{"compound": "Re₂CoO₈", "space_group": "P3̄m1", "method": "r²SCAN+U", "V/N [Å³ per atom]": 16.3}
{"compound": "Cu₂Te (cuprous telluride)", "space_group": "Fm3̄m", "method": "r²SCAN+rVV10", "net spin moment [Bohr magnetons per atom]": 0.00}
{"compound": "GaLiRb₂F₆", "space_group": "Fm3̄m", "method": "r²SCAN", "calculated band gap [eV]": 7.42}
{"compound": "ReCsC₂", "space_group": "Fd3̄m", "method": "PBE", "V/N [Å³ per atom]": 21.5}
{"compound": "Al₂Rh", "space_group": "Pnma", "method": "r²SCAN", "crystal density [g cm⁻³]": 5.97, "energy relative to competing phases [meV/atom]": 49, "atomization energy per atom [eV per atom]": 5.04, "DOS(E_F) [per eV per atom]": 0.27}
{"compound": "ULa₂N₂", "space_group": "P3̄m1", "method": "HSE06", "largest atomic magnetic moment [μB]": 1.59, "magnetization [T]": 0.01}
{"compound": "K₂Ti₆O₁₃ (potassium hexatitanate)", "space_group": "C2/m", "method": "r²SCAN+rVV10", "formation energy per atom [eV per atom]": -3.20}
{"compound": "Cs4SnTe3", "space_group": "R3m", "method": "r²SCAN+rVV10", "V/N [Å³ per atom]": 56.9}
{"compound": "Li3BiS4", "space_group": "I-42m", "method": "r²SCANh", "net spin moment [Bohr magnetons per atom]": 0.00}
{"compound": "Al₂Ti", "space_group": "Fd3̄m", "method": "r²SCAN", "V/N [Å³ per atom]": 15.8, "observed": "Al2Ti (Cmmm): volume = 16.09 Å³/atom (diffraction)"}
{"compound": "antifluorite Rb2Se", "space_group": "Fm-3m", "method": "AFQMC on cohesion (against r²SCAN+rVV10)", "cohesive energy correction ΔE_coh from AFQMC [eV per atom]": -0.05}
{"compound": "RuCrMn₂O₆", "space_group": "R3", "method": "r²SCAN+U", "crystal density [g cm⁻³]": 5.68, "energy relative to competing phases [meV/atom]": 90}